Calculated properties

| formula | symmetry | case | functional | remark | result | experiment |
|---|---|---|---|---|---|---|
| wurtzite InP | P63mc, no. 186 | +3% shear strain between [11-20] and [0001] | DFT (r2SCAN) | - | energy difference ΔE with respect to the unstrained lattice 2.038 meV atom⁻¹; shear stress 0.844 GPa | - |
| 3R-GaSe | - | +4.5% shear strain between [11-20] and [1-100] | HISS | - | computed Eg (direct) 2.258 eV | unstrained GaSe (R3m): band gap = 2.0 eV |
| Cs2HSeI | P21/m, no. 11 | - | r2SCAN+D3(BJ) | - | computed band gap 3.56 eV | - |
| MgGeO3 | P21/m, no. 11 | - | DFT (LDA) | - | computed band gap 3.23 eV | MgGeO3 (Pbca): optical gap = 5.68 eV (polycrystal, 295 K, diffuse reflectance) |
| K2Sr2AsP | P-4m2 | - | DFT (r2SCAN) | doubtful | hole eff. mass (directional harmonic avg.) 1.390 m₀ | - |
| Bi4As2S3 | P-3m1, no. 164 | - | DFT (LDA) | - | B0 51 GPa | - |
| KNa2PO3S | Cm, no. 8 | - | GAM | doubtful: it includes the strain energy of another functional's geometry | ΔEf -1.77 eV atom⁻¹ | - |
| CoMg | Pm-3m, no. 221 | - | DFT (LDA) | - | electronic density of states near the Fermi level (within about 0.2 eV) 1.513 states/eV per atom; Fermi-surface average of vF 2.586 10⁵ m/s; spin polarisation of the electronic states near the Fermi level -70.51 %; largest atomic spin magnetic moment 0.588 μ_B | - |
| Cu2SnTe3 | Imm2, no. 44 | - | hybrid DFT (HSE06) | doubtful | computed band gap 0.28 eV | - |
| BaGa4Si3 | P4/mmm, no. 123 | - | PET-OMat-S (machine-learned potential) | - | B0 53 GPa | - |
| ZrPt6Al | P4/mmm, no. 123 | - | rMS-RPBEl | - | ΔEf -0.94 eV atom⁻¹ | - |
| chalcostibite CuSbS2 | Pnma, no. 62 | at 8 GPa | hybrid DFT (HSE06) | - | computed Eg (direct) 1.956 eV | CuSbS2 (Pnma) at ambient pressure: smallest direct gap = 1.45 eV (powder, diffuse reflectance) |